Benchmark for LiMnTiF6 (P321)

Density. Experiment gives 3.571 g/cm³ (trigonal, LiMnGaF6 type, X-ray density). Calculations give 3.58 g/cm³ with r2SCAN+U.

Lattice constant c. Measurements give 4.701 Å (trigonal, LiMnGaF6 type). Calculations give 4.789 Å with PBE+U.

Lattice constant a. Experiment gives 8.755 Å (trigonal, LiMnGaF6 type) and 8.753 Å. Calculations give 8.848 Å with PBE+U.